First-principles data

B19 TiPd in Pmma by r²SCAN+D4 => spin moment at the Ti site 0.70 μB
molybdenum(III) sulfide in P21/m by revPBE => formation energy from the elements -0.62 eV per atom; vs measured: formation enthalpy -387 kJ/mol (298 K)
pentaniobium trisilicide in I4/mcm by DFT-PBEsol => formation energy from the elements -0.73 eV per atom; vs measured: formation enthalpy -485.3 kJ/mol (298 K)
thortveitite-type dimanganese diphosphate by RPBE => theoretical band gap 2.80 eV
TbVO4 in I41/amd by PBE+D3 => cell length a 7.175 Å, lattice parameter c 6.305 Å; vs measured: a = 7.177, c = 6.326 Å (powder)
elemental silicon by vdW-DF3-opt2 => theoretical band gap 0.59 eV; vs measured: band gap 1.1 eV (diamond structure, 0 K)
chalcopyrite cadmium germanium diarsenide in I-42d by DFT-PBEsol => atomic volume 25.0 Å^3/atom
scheelite-type sodium metaperiodate by revPBE+D3 (remark: of the electrons alone, at long wavelengths) => RI 1.77, n_max − n_min 0.0565; vs measured: refractive index 1.705 (H0_4, tetragonal, at 589 nm, in the basal plane)
orthorhombic dicalcium germanide by MS2 => atomic volume 27.7 Å^3/atom; vs measured: Ca2Ge (P63mc): volume 31.39 Å³/atom (diffraction)
theta-Fe4Al13 in C2/m by vdW-DF3-opt2 => formation energy from the elements -0.34 eV per atom
PtCu3 in Pm-3m by PET-OMATPES (a learned potential that was trained on r²SCAN), at its own relaxed structure and not DFT's => formation energy from the elements -0.17 eV per atom; vs measured: formation enthalpy -43.19 kJ/mol, or -0.1119 eV/atom (powder, direct synthesis calorimetry)
alpha-beryllium dihydride by optB88-vdW => cell length a 4.115 Å, lattice parameter b 9.015 Å, lattice parameter c 7.643 Å; vs measured: a = 4.16, b = 9.082, c = 7.707 Å (diffraction, on the paper's own axes)
lithium perchlorate in Pnma by rVV10 => cell length a 8.691 Å, lattice parameter b 6.748 Å, lattice parameter c 4.823 Å; vs measured: a = 8.657, b = 6.913, c = 4.832 Å (diffraction, on the paper's own axes)
α-titanium aluminium carbide 312 by r²SCAN-L => atomic volume 12.6 Å^3/atom
cubic Laves phase SmRh2 by OFR2 => formation energy from the elements -0.70 eV per atom; vs measured: formation enthalpy -196.5 kJ/mol (direct synthesis calorimetry at 1273 K)
ScCo2 in Fd-3m by r²SCAN+D3 => spin moment at the Sc site 0.42 μB, spin moment at the Co site 1.50 μB
NaCl-type sodium hydride by BLYP => theoretical minimum direct band gap 4.82 eV
half-Heusler TiCoSn by BLYP => spin moment at the Ti site 0.24 μB, spin moment at the Co site 0.36 μB
samarium scandium oxide in Pnma by RPBE => effective isotropic shear modulus μ 76.9 GPa, polycrystalline Young's modulus E 197 GPa, ν (polycrystalline) 0.279, C11 276 GPa, C12 102 GPa, C13 105 GPa
zincblende zinc monosulfide by r²SCAN+rVV10 => P-wave velocity 5.54 km/s, shear wave velocity 2.91 km/s, θD 356 K; vs measured: longitudinal speed of sound 5.4 km/s (from the elastic moduli and density), transverse speed of sound 2.56 km/s (sphalerite, mean value for mineral), Debye temperature 315 K (zincblende)
BaMn2P2 in I4/mmm by r²SCAN+D3 => P-wave velocity 4.70 km/s, shear wave velocity 2.80 km/s, θD 334 K; vs measured: Debye temperature 348 K (ThCr2Si2-type tetragonal, single crystal, calorimetric, low-temperature heat capacity)
calciotantite (CaTa4O11) by r²SCAN+D4 => formation energy from the elements -3.25 eV per atom
B3 aluminum monophosphide by PBE0 (remark: of the electrons alone, at long wavelengths) => RI 2.67, n_max − n_min 0.000; vs measured: refractive index 3.027 (at 506 nm, at the band gap energy)
lead(II) metasilicate in P2/c by BLYP => atomic volume 16.5 Å^3/atom; vs measured: volume 14.79 Å³/atom (diffraction)